Calculated properties

SiO2 (C2221) was studied in HSE06, where its calculated lowest direct bandgap equals 7.481 eV. As measured, SiO2 (P42/mnm) has an optical gap of 8.75 eV (single crystal, 290 K, optical absorption threshold).

triclinic Al2GaIn5O12 (P1) (+1% (100) biaxial strain) was studied in PBEsol, where its static dielectric constant ε_0 equals 12.5.

Within HSE06, monoclinic NbTaZr2O8F2 (P2) (+2.25% (001) biaxial strain, out-of-plane dimension fixed) (remark: without LO-TO splitting) is found to have an ω_max(Γ) of 894 cm^-1.

trigonal MoSnS3Te (P3m1) was studied in HSE06+D3(BJ) (remark: without LO-TO splitting), where its ω_max(Γ) equals 470 cm^-1.

monoclinic MgGeO3 (C2/m) was studied in GW (G0W0@r2SCAN), where its calculated lowest direct bandgap equals 5.684 eV. In experiments on MgGeO3 (Pbca), the optical gap is 5.68 eV (polycrystal, 295 K, diffuse reflectance).

tetragonal AgAu (I4_1/amd) was studied in HSE06, where its calculated electronic band gap equals 0.00 eV.

Within LDA, rhombohedral RbCsHCl (R3m) (+1.6% (0001) biaxial strain) is found to have a lowest q = 0 optical phonon frequency ν_opt (minus sign if imaginary) of 58.47 cm^-1.

Within PBEsol, Cu (Fm-3m) is found to have a room-temperature resistivity of 1.6 μΩ-cm. In the lab, it shows a resistivity of 1.69 μΩ cm (fcc, 298 K).